Computed values

formula, symmetry, experimental value, theory, result
trigonal CsTl2Cl3, P-3m1, -, GGA-PBE, average volume per atom 33 Å^3/atom
tetragonal Cs2KCl, I-42d, -, GGA-PBE, magnetic moment per atom 0.0 Bohr magnetons per atom
tetragonal MnCuAs, P4/nmm, -, r²SCAN, mass density 7.11 g/cm³; atomisation energy per atom 3.50 eV atom⁻¹; density of states at the Fermi level 0.468 per eV per atom
BaBeGe2Te6, P1, -, r²SCAN+rVV10, average volume per atom 32 Å^3/atom
triclinic AgBi2F12, P-1, -, GGA-PBE, site magnetic moment (max.) 0.50 μB; Js 0.00 T; energy of the lowest non-ferromagnetic order relative to the ferromagnetic state -11 meV per magnetic atom
hexagonal ThOsBr, P63/mmc, -, r²SCAN+rVV10, average volume per atom 28 Å^3/atom
Sr2Re6S11, R-3c, -, r²SCAN, magnetic moment per atom 0.0 Bohr magnetons per atom
Pb2SiO4, Cc, Pb2SiO4 (C2): volume = 16.01 Å³/atom (diffraction), GGA-PBE, average volume per atom 19 Å^3/atom
orthorhombic MgCuBe, Imma, -, GGA-PBE, filled d-band upper edge position -2.38 eV
trigonal Li2PtF6, P-31m, -, r²SCAN+rVV10, modulus of elasticity in shear 17 GPa; Young's modulus 42 GPa
trigonal Sr2NpPd6, P-3m1, -, GGA-PBE, formation enthalpy -0.5 eV atom⁻¹
trigonal K2Mg(CO3)2, P-3m1, K2Mg(CO3)2 (R-3m): density = 2.671 g/cm³ (single crystal), r²SCAN+rVV10, mass density 2.63 g/cm³; atomisation energy per atom 5.35 eV atom⁻¹